Calculated properties

Crystal & Symmetry & System & Theory & Remark & Result & observed \\
\hline
Zn2GaNO2 & No. 36 & - & r²SCAN & - & calculated bandgap energy 1.6 eV & - \\
YAlSi2 & No. 164 & (10-11) surface, slab thickness = 10.1 Å & HSE & - & calculated bandgap energy 0.0 eV & - \\
Y5PtAu4 & No. 123 & - & DFT-LDA & doubtful: it includes the strain energy of another functional's geometry & formation energy from the elements -0.9 eV/atom & - \\
CoAl2S4 & No. 141 & point defect As(S), 1/16 substitution & r²SCAN & not the ground state; doubtful: the moment doesn't fit the electron count, so bands are partly filled on this k-mesh & net spin magnetisation per cell 11.23 μB; largest local magnetic moment (spin contribution) 2.433 μB & - \\
BaAu8Cu4 & C2/m & In substituting for Au (14-fold site), 1 in 16 & GGA-PBEsol & - & electronic DOS in a window of about ±0.4 eV centered on the Fermi energy 0.289 states/eV per atom & - \\
TiNi2Ga & P4/mmm & (110) surface, 4.3 Å film & HSE12+SOC & - & electronic DOS in a window of about ±0.2 eV centered on the Fermi energy 0.383 states/eV per atom & - \\
Ag3Sn & Imm2 & (100) surface, 9.4 Å film & GGA-PBEsol & doubtful & electronic DOS in a window of about ±0.2 eV centered on the Fermi energy 0.458 states/eV per atom & - \\
FePt4 & I4/m & - & DFT-LDA & - & magnetic moment 0.7 μB per atom & - \\
V6W5Mo & C2/m & Ta substituting for W (site 2 of 3), 1 in 10 & OFR2 & - & electronic DOS in a window of about ±0.4 eV centered on the Fermi energy 0.979 states/eV per atom & - \\
Y6FeIn2 & P-62m & Ga substituting for In, 1 in 6 & GGA-PBEsol & doubtful: this method may have relaxed the cell to another structure than the given one & electronic DOS in a window of about ±0.4 eV centered on the Fermi energy 1.148 states/eV per atom; net spin magnetisation per cell 0.000 μB; largest local magnetic moment (spin contribution) 0.000 μB & - \\
Bi2Sb3GaTe9 & No. 8 & 2D slab, 1-layer & N12 & - & calculated bandgap energy 0.3 eV & - \\
LaAsO4 (lanthanum arsenate) & No. 88 & point defect Sn(As), 1/4 substitution & GGA-PBEsol & - & substitutional energy 2.1 eV & - \\
Y2GeMoO8 & No. 82 & - & DFT-LDA & - & formation energy from the elements -3.0 eV/atom & - \\
PtS2 (platinum disulfide) & No. 166 & 2D slab, 1-layer & HSE06+D3 & doubtful & hole eff. mass (directional harmonic avg.) 0.785 m_e & - \\
Zn5S2SeTe2 & R3m & - & DFT-LDA & doubtful: it includes the strain energy of another functional's geometry & formation energy from the elements -0.6 eV/atom & - \\
TaCo4Ga3 & I4/mmm & - & PET-OMat-S (machine-learned potential) & - & Voigt–Reuss–Hill shear modulus 73.00 GPa; E_VRH 191.5 GPa; elastic stiffness coefficient c11 287.4 GPa; elastic stiffness coefficient c12 80.99 GPa; elastic stiffness coefficient c13 140.4 GPa; elastic stiffness coefficient c33 225.6 GPa & - \\
Cu3Al & No. 223 & - & r²SCAN & - & lattice parameter a 4.610 angstrom & - \\
Y2NiZn & No. 123 & (110) surface, slab thickness = 7.2 Å & HSE & doubtful: it includes the strain energy of another functional's geometry & surface energy σ 1.2 J m-2 & - \\
KCdBiCl6 & No. 149 & - & MACE-MPA-0 (machine-learned potential) & - & elastic stiffness coefficient c44 4.76 GPa; ν_H 0.305; longitudinal sound velocity v_l (polycrystalline) 2.439 km s⁻¹; shear sound speed (polycrystalline) 1.290 km s⁻¹; Debye temperature (elastic) 133.3 K & - \\
stannite-type CZTSe & - & point defect O(Se), 1/16 substitution & r²SCAN & - & calculated gap between the highest occupied and lowest unoccupied levels 0.000 eV & - \\
TiNbCo2Cu & No. 26 & - & PET-OMat-S (machine-learned potential) & - & formation energy from the elements -0.1 eV/atom & - \\
TbPd2Ge2 & No. 139 & - & GGA-PBEsol & - & electronic DOS in a window of about ±0.2 eV centered on the Fermi energy 1.833 states/eV per atom; spin polarization ratio near the Fermi energy -71.61 %; largest local magnetic moment (spin contribution) 5.859 μB & ordered moment = 8.4 μB (for Tb) \\
monoclinic gadolinium oxide & - & point defect Sc(Gd) (site 1 of 3), x_Sc = 16.7% & DD-RSH-CAM & - & calculated largest spacing between adjacent energy levels near the Fermi level 6.168 eV; calculated gap between the highest occupied and lowest unoccupied levels 6.168 eV; net spin magnetisation per cell 35 μB; largest local magnetic moment (spin contribution) 6.983 μB & Gd2O3 (C2/m): optical gap = 5.1 eV (roughly, at an unstated temperature, by electron energy-loss spectroscopy, on a thinned polycrystal) \\
W2Pt3Pd & No. 25 & (110) surface, slab thickness = 6.8 Å & HSE & doubtful: it includes the strain energy of another functional's geometry & surface energy σ 2.3 J m-2 & - \\
La2YSb2 & P4/mbm & (100) surface, 12.5 Å film & HSE12+SOC & - & workfunction 3.2 eV & - \\
Ca2Pt4ZnSn3 & P-4m2 & neutral Zn interstitial, 30-atom cell, from the pure elements & AM05 & doubtful: it includes the strain energy of another functional's geometry & defect formation enthalpy ΔH_f 0.9 eV & - \\
In3GaN4 & No. 156 & point defect O(N) (site 2 of 4), 1/16 substitution & r²SCAN & - & substitutional energy -2.3 eV & - \\
LiTiP2O7 & P21 & As substituting for P (site 2 of 2), 1 in 8 & HSE & - & calculated gap between the highest occupied and lowest unoccupied levels 2.074 eV; net spin magnetisation per cell 2 μB; largest local magnetic moment (spin contribution) 0.767 μB & - \\
Ca2LaSbO6 & No. 14 & (001) surface, slab thickness = 16.5 Å & HSE & doubtful: the cells may differ in a second way, such as a distortion that only some of them made, so their differences needn't come from the stated change & calculated bandgap energy 4.3 eV & - \\
Ir3RhIn4 & No. 139 & point defect Rh(In)^{×}, supercell size: 32 atoms, reference: pure elements & HSE & doubtful: it includes the strain energy of another functional's geometry & defect formation enthalpy ΔH_f 1.4 eV & - \\
Pt3Ag5 & No. 123 & - & PET-OMAD-S (machine-learned potential) & - & formation energy from the elements 0.0 eV/atom & - \\
AlB2-type MgB2 & P6/mmm & Lu substituting for Mg, 1 in 24 & r²SCAN & - & electronic DOS in a window of about ±0.4 eV centered on the Fermi energy 0.208 states/eV per atom & - \\